Calculated properties

Within rVV10, PtCl3I [C2/m] ((001) in-plane biaxial strain of -1.2%) is found to have a length of lattice vector a of 11.00 Å, a lattice constant b of 7.558 Å, a c of 7.961 Å, a mass per unit volume of 5.633 g/cm³, a nearest-neighbor distance averaged over all atoms of 2.451 Å and a minimum first-shell distance around Cl of 2.373 Å.
Within r2SCAN, Ti5Mo3 [P4/mmm] is found to have a length of lattice vector a of 3.225 Å, a c of 12.52 Å, a mass per unit volume of 6.724 g/cm³ and a nearest-neighbor distance averaged over all atoms of 2.683 Å.
KLaS2 [R-3m] (+1.5% uniaxial strain along [1-100]) was studied in r2SCAN, where its length of lattice vector a equals 4.336 Å, its c equals 21.85 Å, its mass per unit volume equals 3.422 g/cm³, its nearest-neighbor distance averaged over all atoms equals 3.003 Å, its minimum first-shell distance around S equals 2.917 Å and its maximum distance from S to its first-shell neighbors equals 3.282 Å. Measurements on unstrained KLaS2 (R-3m) find a = 4.265, c = 21.929 Å (300 K, diffraction).
delta-GaSe [P63mc] (ε_[1-100] = -1%, uniaxial) was studied in r²SCAN+D3(BJ), where its length of lattice vector a equals 3.729 Å, its c equals 32.25 Å, its mass per unit volume equals 5.054 g/cm³, its nearest-neighbor distance averaged over all atoms equals 2.438 Å, its minimum first-shell distance around Se equals 2.447 Å and its maximum distance from Se to its first-shell neighbors equals 2.454 Å. Experimentally, unstrained GaSe (hexagonal, layered) has a density of 5.03 g/cm³. Experimentally, unstrained GaSe (δ, P63mc) has a = 3.755, c = 31.99 Å (single crystal, X-ray diffraction).